First-principles data

DFT-r2SCAN predicts that Ni2In-type Mg2Sn has a volume of 23.6 Å³ per atom. In experiments on Mg2Sn (Fm-3m), the volume is 25.73 Å³/atom (diffraction).